## Co3In2O2 (space group R-3m)
DFT-PBEsol results
energy of formation: -0.53 eV/atom

## Zr2Fe (space group I4/mcm), +1.5% uniaxial strain along [100], other dimensions held
DFT-PBEsol results
lowest optical phonon at the zone centre (negative if imaginary): 68.03 cm⁻¹

## MgSiO3 (space group C2/m)
DFT-r2SCAN results
mean electron mass: 0.44 m_e

## YSc2N3 (space group P2/m)
SevenNet-l3i5 (machine-learned potential) results
shear modulus (Hill average): 121.5 GPa
Young's modulus (Hill average): 297.7 GPa
Poisson's ratio (Hill average): 0.226
longitudinal speed of sound in a polycrystal: 8.439 km/s
transverse speed of sound in a polycrystal: 5.023 km/s
elastic Debye temperature: 709.7 K

## NbSeTe (space group P63mc)
DFT (LDA) results
density of states within about 0.2 eV of the Fermi level: 1.019 states/eV per atom

## Pt3Zn3Sb2 (space group Pmm2)
optB88-vdW results
remark: doubtful: it relaxed to a cell whose proportions differ from the given one's by over 8%
density of states within about 0.2 eV of the Fermi level: 0.368 states/eV per atom

## Na2AgAl3O6 (space group C2/c)
DFT-PBEsol results
density: 4.637 g/cm³
mean distance to the nearest neighbour: 2.039 Å
lattice constant a: 11.10 Å
lattice constant b: 8.652 Å
lattice constant c: 4.983 Å
β of the conventional cell: 97.91 °

## beta-SiBr4, at 0.5 GPa
r²SCAN+D3(BJ) results
lattice constant a: 9.866 Å
lattice constant b: 6.569 Å
lattice constant c: 9.957 Å
density: 3.659 g/cm³
mean distance to the nearest neighbour: 2.191 Å
shortest distance from Br to its first shell of neighbours: 2.189 Å
experiment: SiBr4 (P21/c): a = 10.132, b = 6.7, c = 10.239 Å (147 K, synchrotron X-ray powder diffraction, on the paper's own axes); SiBr4 (phase not stated) at ambient pressure: density = 3.292 g/cm³ (194 K, solid)